With r2SCAN+rVV10, we obtain for chalcostibite copper antimony disulphide (Pnma, orthorhombic) (uniaxial [001] strain of +0.5%) a volume of 20.6 Å³/atom. Experimentally, unstrained CuSbS2 (Pnma) has a volume of 20.69 Å³/atom (diffraction).

Calculations on Co2Sn3Pb (Fmm2, orthorhombic) with PBEsol yield a volume of 18.3 Å³/atom.

Calculations on Cd2Hg2STe3 (R3m, rhombohedral) with r2SCAN yield a volume of 32.9 Å³/atom.

Calculations on YFBr2 (P6_3/mmc, hexagonal) with HSE06+D3 yield a volume of 24.4 Å³/atom.

With PBEsol, we obtain for Mg2Zn3S4Te (R3m, rhombohedral) a volume of 22.2 Å³/atom.

With MS-PBEl, we obtain for ScPdZnSn (F-43m, cubic) a volume of 17.9 Å³/atom.

Calculations on Al2GeSe (I-42d, tetragonal) (ε_biax = +1% in the (001) plane) with r2SCAN yield a volume of 24.0 Å³/atom.

With r2SCAN+D3(BJ), we obtain for YCl (C2/m) a volume of 28.1 Å³/atom.

Calculations on Y2HfC3 (I4/mmm, tetragonal) with PBEsol yield a volume of 14.5 Å³/atom.

Calculations on Mg5InZn (P4/mmm, tetragonal) with SCAN+rVV10 yield a volume of 21.6 Å³/atom.

With MACE-MPA-0 (machine-learned potential), we obtain for TiAu4 (I4/m, tetragonal) (uniaxial [100] strain of -1.5%) a volume of 17.4 Å³/atom.

With r2SCAN, we obtain for WCu4 (C2/m, monoclinic) a volume of 12.7 Å³/atom.